Computed values

crystal, symmetry, case, theory, remark, calculated energy band gap [eV], lab value
Hf2SnS3Se3, P3m1, -3% biaxial strain in the (0001) plane, B3LYP+SOC, -, 0.7, -
chalcopyrite magnesium silicon arsenide, -, "[001], [100] shear strain component = +1.8%", SCAN, -, 1.5, unstrained MgSiAs2 (I-42d): band gap = 1.83 eV
KPN2, Fd-3m, -, DFT-HSE06, -, 3.9, -
HfRu3N4, Pm-3m, -, r2SCAN+D3(BJ), -, 0.0, -
CaBeSbH, P3m1, -, DFT-HSE06, -, 1.9, -
tetragonal perovskite barium metaplumbate, -, "(100) in-plane biaxial strain of +2%, no out-of-plane cell relaxation", DFT-r2SCAN, -, 0.2, -
Ca4Au2SbP, P2/m, -, DFT-r2SCAN, doubtful: the gap is so narrow that the bands may be crossed or inverted, 0.0, -
La2GaAl2Ge, Amm2, -, DFT-PBEsol, -, 0.0, -
Ca3AgSn2, P4/mmm, -, optB86b-vdW, -, 0.0, -
Sn3S2Se4, P-3m1, lattice parameters set to Zr3S2Se4 values, HSE12s, -, 1.2, -
MgCd3Te4, Pmm2, "[001], [010] shear strain component = +1.2%", DFT-HSE06, -, 1.9, -
Mg2HfTiO6, R3, "uniaxial strain ∥ [0001]: +1.5%, transverse dimensions constant", HISS, -, 6.1, -
gamma-lithium metaborate, -, -, DFT-HSE06, -, 9.2, LiBO2 (P21/c): optical gap = 7.56 eV (vacuum-UV transmission cutoff)
TeSe2, C2, at 2 GPa, HSE06+D3(BJ), -, 0.8, -
Tl2CdZnF6, Fm-3m, -, GW (G0W0 from PBE), -, 6.3, -
BaSr2H3O3Br3, R3, -, DFT-HSE06, -, 5.6, -